Measurements on ZnSiAs2 (chalcopyrite, I-42d) at ambient pressure find a band gap of 1.7 eV (300 K, direct). We ran hybrid DFT (HSE06) on chalcopyrite ZnSiAs2 (I-42d) (at 0.5 GPa) and found that its computed band gap is 1.79 eV. When Nb3S5Se (P3m1) is calculated with r²SCAN+D3(BJ), the formation energy is -1.23 eV per atom. We ran DFT-PBEsol on BeTe (P42/mnm) and found that its volume is 23.1 Å³ per atom. We ran SevenNet-0 (machine-learned potential) on Sr2Bi2Se7 (Imma) and found that its formation energy is -0.79 eV per atom. We ran DFT-PBEsol on rock salt strontium sulfide (+1.6% uniaxial strain along [111], other dimensions held) and found that its energy relative to the unstrained cell is 1.796 meV/atom and its uniaxial stress, positive in tension is 1.394 GPa. We ran DFT (LDA) on CdZn3Se4 (P-4m2) and found that its lowest optical phonon at the zone centre (negative if imaginary) is 44.79 cm⁻¹. When Pt6SnPb5 (R32) (-2.25% biaxial strain in the (0001) plane, other dimensions held) is calculated with r²SCAN+SOC, the density of states within about 0.4 eV of the Fermi level is 0.413 states/eV per atom, the energy relative to the unstrained cell is 18.64 meV/atom and the mean in-plane stress, positive in tension is -6.461 GPa. When MgIn2PbCl6 (R3) is calculated with WC, the computed band gap is 3.12 eV. When Au3NbS3Te (R3m) is calculated with PET-OMat-S+D3(BJ) (machine-learned potential), the bulk modulus is 36 GPa. We ran rVV10 on TiSn3S6Te2 (P3m1) (-4.5% uniaxial strain along [11-20]) and found that its volume is 24.6 Å³ per atom. When Sr2AgGa (Fm-3m) is calculated with DFT-PBEsol, the volume is 28.2 Å³ per atom. In experiments on unstrained NiMn (L1_0, P4/mmm), the band gap is 0 eV (a metal, no gap). When B2 NiMn (Pm-3m) (+1.6% uniaxial strain along [110], other dimensions held) is calculated with HSEsol, the computed band gap is 0.00 eV. When YSc2In3Se6 (C2/m) is calculated with hybrid DFT (HSE06), the computed band gap is 0.80 eV. When Al5AsSb4 (R3m) is calculated with DFT (r2SCAN), the mean electron effective mass is 0.15 electron masses. We ran MACE-MPA-0 (machine-learned potential) on Li2GaBTe4 (I-4) and found that its formation energy is -0.40 eV per atom. When CrRu2Ga (Fm-3m) (on the lattice of CrMn2Ga) is calculated with AM05, the density of states within about 0.2 eV of the Fermi level is 0.726 states/eV per atom, the mean Fermi velocity is 2.409 10⁵ m/s, the spin polarisation near the Fermi level is 73.43 % and the largest spin moment on one atom is 1.037 μB. We ran AM05 on SrCaZnGa (Amm2) and found that its formation energy is -0.27 eV per atom. We ran DFT (LDA) on Ca4S3Se (P4/mmm) (at 0.5 GPa) and found that its volume is 22.4 Å³ per atom. As measured, RuHf (Pm-3m) has a volume of 16.77 Å³/atom (diffraction). When B2 RuHf (Pm-3m) is calculated with DFT (r2SCAN), the volume is 16.8 Å³ per atom. We ran hybrid DFT (HSE06) on FrAgS (Cmcm) and found that its computed smallest direct gap is 2.662 eV. When zinc-blende MgSe (F-43m) (-1.2% biaxial strain in the (111) plane) is calculated with r²SCAN+D3(BJ) (remark: without LO-TO splitting), the highest zone-center phonon frequency is 286 cm⁻¹. When Al8CoPtNi2 (C2/m) is calculated with PET-OMat-S (machine-learned potential), the bulk modulus is 115 GPa. We ran DFT (r2SCAN) on SrIrNiZn (R3m) and found that its resistivity from phonons at 300 K (in the basal plane) is 16.26 μΩ cm, its resistivity from phonons at 300 K (along c) is 52.60 μΩ cm, its electron-phonon coupling constant λ is 0.259 and its electrons' mean free path at 300 K is 10.20 nm. When BaV2O6 (C2/m) is calculated with CHGNet 0.3.0 (machine-learned potential), the volume is 19.0 Å³ per atom.